At the HSE06 level, the (110) facet of Ba-La-Au compound Ba2LaAu (P4mm, No. 99) (8.3 Å film) shows a calculated energy gap of 0.00 eV. According to r2SCAN, the (110) facet of scandium chromium fluoride (Sc2CrF8) (C2/m, No. 12) (10.2 Å film) has a conduction band minimum below the vacuum level of 4.15 eV. According to HSE06, the (001) facet of Pd-Au-Ag-Cu compound Pd2Au2AgCu2 (C2/m, No. 12) (5.9 Å film) (remark: doubtful) has a WF of 4.42 eV. At the HSE06 level, a silver dopant on a magnesium site (Ag_Mg) in magnesium tin oxide (Mg6SnO8) (Fm-3m, No. 225) (1 in 24) shows a lattice parameter a of 8.571 Å, a ⟨d_NN⟩ (dopant site, 6-fold coordination) of 2.255 Å and a per-atom volume change ΔV/V_0 of 1.340 %. At the HSE06 level, a neutral francium-site vacancy (V_Fr) in francium rubidium selenide (FrRb3Se2) (P-4m2, No. 115) (24-atom cell) shows a calculated widest gap in the density of states around E_F of 2.184 eV, a total spin moment per cell of 1 Bohr magnetons and a maximum site-projected spin moment of 0.074 Bohr magnetons. According to MACE-MPA-0 (machine-learned potential), Pt3Zn2O8 (C2/m) has a B_0 of 128 GPa. According to SevenNet-0 (machine-learned potential), a neutral vanadium-site vacancy (v_V) (next to 1 Ti and 7 V) in Ti-V compound TiV7 (R-3m, No. 166) (32-atom cell, Ti-rich) has a formation enthalpy of 2.04 eV. At the HSEsol level, the Sr-Ag-In compound SrAg5In (I-4m2, No. 119) shows a density of electronic states g(E) within roughly 0.2 eV on either side of the Fermi level of 0.332 states/eV per atom. According to PBEsol+DMFT, a platinum dopant on an iridium site (Pt_Ir) in A15 V3Ir (25% Pt) has a largest paramagnetic-state d-shell local moment at long times of 0.162 Bohr magnetons and a maximum equal-time d-shell moment of 1.862 Bohr magnetons. At the r2SCAN+rVV10 level, a sheet of SnSe (P21/m) (4 layers) (remark: doubtful: the cells may differ in a second way, such as a distortion that only some of them made, so their differences needn't come from the stated change) shows a conduction band minimum below the vacuum level of 3.59 eV. In the lab, SnSe (orthorhombic (GeS-type, Pnma)) shows an electron affinity of 4.03 eV ((100) face, photoemission plus optical absorption). At the PET-OMat-S (machine-learned potential) level, Re substituting for Mn in K2MnCl4Br2 (I4/mmm) (1 in 4) shows a substitution energy of 1.26 eV. At the PBEsol+D3(BJ) level, La4AsTe3 (I4/mmm) (remark: doubtful: it includes the strain energy of another functional's geometry) shows an E_form of -1.55 eV per atom.